DFT results

Co4Ni3Ir (P2/m) by SCAN+rVV10 -> net magnetic moment 1.21 μB per atom
YAgAl (P-62m) by WC -> density of states within about 0.2 eV of the Fermi level 0.630 states/eV per atom
CdHg3STe3 (Amm2) by MACE-MPA-0 (machine-learned potential) -> bulk modulus 36 GPa
Rb2MnCl6 (Fm-3m), spins tetrahedral by HSE06 -> net magnetic moment 0.00 μB per atom
TaRh6Ga (P4/mmm) by HSE06 -> density of states within about 0.2 eV of the Fermi level 0.351 states/eV per atom
CaAgAs (I4_1md) by MS-PBEl -> volume 23.8 Å³ per atom [lab value: CaAgAs (P-62m): volume 21.32 Å³/atom (diffraction)]
RbMgLiTe2 (I-4m2) by PET-MAD-S 1.6 (machine-learned potential) -> shear modulus (Hill average) 10.50 GPa, Young's modulus (Hill average) 26.61 GPa, elastic constant C11 46.29 GPa, elastic constant C12 6.13 GPa, elastic constant C13 8.82 GPa, elastic constant C33 32.69 GPa
Li3AsO4 (P-43n) by SevenNet-0 (machine-learned potential) (remark: without LO-TO splitting) -> highest zone-center phonon frequency 799 cm⁻¹ [lab value: Li3AsO4 (Pnma): highest zone-centre phonon 888 cm⁻¹ (powder, infrared absorption)]
ZnCu4In (F-43m), on the lattice of MgCu4In by LDA -> density of states within about 0.2 eV of the Fermi level 0.422 states/eV per atom
Sr4AgCu3 (Pmm2) by PBEsol -> volume 27.9 Å³ per atom
Ni5Au3 (Cmmm) by LDA -> density of states within about 0.2 eV of the Fermi level 1.680 states/eV per atom, spin polarisation near the Fermi level -66.18 %, largest spin moment on one atom 0.411 μB
BaSnCl4 (P4/mmm) by LDA (remark: without LO-TO splitting) -> highest zone-center phonon frequency 219 cm⁻¹